DFT results

formula & symmetry & method & result & expt. \\
\hline
Mg1 Te1 & P4_2/mnm & r2SCAN+rVV10 & density ρ 3.63 g/cc; E_coh per atom 3.15 eV atom⁻¹ & Mg1 Te1 (hexagonal, P63mc): density = 3.86 g/cm³; Mg1 Te1 (phase not stated): cohesive energy = 132 kcal/mol, or 2.86 eV per atom (four-coordinate structure) \\
B2 Be1 Co5 Ta2 & P4/mbm & DFT (PBE) & total magnetic moment per atom 0.0 μB/atom & - \\
double perovskite Ba2NiMoO6 & Fm-3m & DFT (PBE) & average volume per atom 13 Å^3/atom & volume = 13.03 Å³/atom (diffraction) \\
orthorhombic LiMnO2 & - & r2SCAN+U fit to orders, Monte Carlo & Néel temperature from energy mapping 140 K & Néel temperature = 261.5 K (by neutron diffraction, on a powder) \\
Ni1 O5 P1 Rh1 & C2/c & r2SCAN+U & density ρ 5.16 g/cc & - \\
cubic perovskite CsCaF3 & Pm-3m & diffusion Monte Carlo on cohesion (with LDA's fixed nodes) & cohesive energy E_coh from diffusion quantum Monte Carlo 4.81 eV atom⁻¹ & - \\
Al1 F4 O1 Sb1 & P2_1 & r2SCAN meta-GGA & density ρ 4.17 g/cc; E_coh per atom 4.78 eV atom⁻¹ & - \\
Tl2Si(BO3)2 & R-3m & r2SCAN meta-GGA & density ρ 6.21 g/cc; ΔE vs. competing phases 130 meV atom⁻¹; E_coh per atom 5.62 eV atom⁻¹ & - \\